Computed values

HISS gives neutral antisite tellurium on the mercury sublattice (site 2 of 5) in CdHg5STe5 in Cm (36-atom host supercell) (remark: doubtful) a calculated maximum bandgap in the neighbourhood of the Fermi energy of 0.779 eV and a calculated highest occupied to lowest unoccupied eigenvalue gap of 0.779 eV.
Measurements on undoped MgTi2O5 (Cmcm) find a band gap of 3.6 eV (298 K). HSE06 predicts that copper at the titanium position in karrooite (MgTi2O5) in Cmcm (with 25% copper) has a calculated maximum bandgap in the neighbourhood of the Fermi energy of 2.107 eV and a calculated highest occupied to lowest unoccupied eigenvalue gap of 0.000 eV.
r2SCAN+rVV10 predicts that Ga4BAs5 in R3m has a calculated maximum bandgap in the neighbourhood of the Fermi energy of 0.221 eV and a calculated highest occupied to lowest unoccupied eigenvalue gap of 0.221 eV.
HSE06 predicts that MgHgZnS3 in P3m1 has a calculated maximum bandgap in the neighbourhood of the Fermi energy of 1.923 eV and a calculated highest occupied to lowest unoccupied eigenvalue gap of 1.923 eV.
LDA predicts that CsGeO6I in P312 has a calculated maximum bandgap in the neighbourhood of the Fermi energy of 2.675 eV and a calculated highest occupied to lowest unoccupied eigenvalue gap of 2.675 eV.
Experimentally, undoped BiTaO4 (P-1) has a band gap of 3.06 eV (powder, UV-vis diffuse reflectance). vdW-DF-cx predicts that arsenic at the tantalum position (site 2 of 2) in β-BiTaO4 (with 25% arsenic) has a calculated maximum bandgap in the neighbourhood of the Fermi energy of 2.885 eV and a calculated highest occupied to lowest unoccupied eigenvalue gap of 2.885 eV.
HSE06+D3(BJ) predicts that Mo5S3Se7 in Cm has a calculated maximum bandgap in the neighbourhood of the Fermi energy of 1.406 eV and a calculated highest occupied to lowest unoccupied eigenvalue gap of 1.406 eV.
In experiments on undoped MgSe (zinc blende, F-43m), the band gap is 4.05 eV (300 K). r2SCANh predicts that Hf substituting for Mg in wurtzite MgSe in P63mc (1 in 24) has a calculated maximum bandgap in the neighbourhood of the Fermi energy of 3.290 eV, a calculated highest occupied to lowest unoccupied eigenvalue gap of 0.535 eV, a total magnetic moment per cell of 2 μ_B and a maximum atom-resolved spin moment of 1.184 μ_B.
HSE06 predicts that Mg2ScBiO6 in R3 (remark: doubtful) has a calculated maximum bandgap in the neighbourhood of the Fermi energy of 3.555 eV.
rVV10 gives neutral antisite tungsten on the molybdenum sublattice (site 1 of 2) in WMo3Se8 in Imm2 (24-atom host supercell) a calculated maximum bandgap in the neighbourhood of the Fermi energy of 0.821 eV and a calculated highest occupied to lowest unoccupied eigenvalue gap of 0.821 eV.
r2SCAN+D3(BJ) gives silicon at the nitrogen position (next to 3 Mg and 2 Ta) in Mg2TaN3 in C2/c (1-in-24 replacement) a calculated maximum bandgap in the neighbourhood of the Fermi energy of 0.511 eV and a calculated highest occupied to lowest unoccupied eigenvalue gap of 0.421 eV.
HSE06 gives Ga3Al5As6Sb2 in R3m a calculated maximum bandgap in the neighbourhood of the Fermi energy of 0.822 eV and a calculated highest occupied to lowest unoccupied eigenvalue gap of 0.822 eV.
HSE06 gives a neutral germanium vacancy in NaGeCl3 in R3c (30-atom host supercell) (remark: doubtful) a calculated maximum bandgap in the neighbourhood of the Fermi energy of 2.503 eV.
HSE06 gives Y7AuO12 in C2/c (distant dopant pair) a calculated maximum bandgap in the neighbourhood of the Fermi energy of 1.729 eV, a calculated highest occupied to lowest unoccupied eigenvalue gap of 1.729 eV, a total magnetic moment per cell of 4 μ_B and a maximum atom-resolved spin moment of 0.917 μ_B.
mTASK gives Ba2LaTaO6 in C2/m a calculated maximum bandgap in the neighbourhood of the Fermi energy of 5.086 eV and a calculated highest occupied to lowest unoccupied eigenvalue gap of 5.086 eV.
HSE06 predicts that palladium at the indium position in delafossite CuInO2 in R-3m (1-in-7 replacement) (remark: doubtful) has a calculated maximum bandgap in the neighbourhood of the Fermi energy of 1.155 eV.